First-principles data

Calculations on hexagonal Sc₃Au₂Sn₃ (No. 189) with r2SCAN yield an electrons per atom (filled shells, Sn 5p) of 3.0 and a band centre from the Fermi level (filled shells, Sn 5p) of -3.13 eV.

Calculations on rhombohedral GdSiO (No. 166) with r2SCAN yield a Curie Weiss temperature of -48 K.

With r2SCAN+rVV10, we obtain for orthorhombic SrAgBi (No. 62) a volume of 28.7 Å³/atom. When SrAgBi (P63/mmc) is measured, the volume is 29.10 Å³/atom (diffraction).

With r2SCAN, we obtain for LaRh2GaSn (P4/nmm) a wavelength (dip in reflectance) of 700 nm and a reflectance (dip in reflectance) of 46 %.

With r2SCAN, we obtain for LaY2Rh (Pnma) (remark: metallic, and in good metals electrons carry most of the heat) a bulk over shear modulus of 2.53, a longitudinal sound speed of 3.60 km/s, a transverse sound speed of 1.83 km/s, a mean sound speed of 2.05 km/s, a Debye temperature of 199 K and a minimum lattice thermal conductivity of 0.43 W/(m K).

With r2SCAN, we obtain for rhombohedral CaMg₂Pd₂Ge₂ (No. 166) a states at the Fermi level of 0.78 per eV per atom.

Calculations on rhombohedral Ba₃LaInW₂O₁₂ (No. 160) with r2SCAN yield a nearest neighbours (W–O) of 1.85 Å, a nearest neighbours (In–O) of 2.13 Å, a nearest neighbours (La–O) of 2.52 Å and a nearest neighbours (Ba–O) of 2.77 Å.

Calculations on triclinic Sr₃Co₂RuO₉ (No. 1) with r2SCAN+U yield a mean Bader basin volume (Sr) of 15.6 Å³, a mean Bader basin volume (Co) of 7.3 Å³, a mean Bader basin volume (Ru) of 9.1 Å³ and a mean Bader basin volume (O) of 12.1 Å³.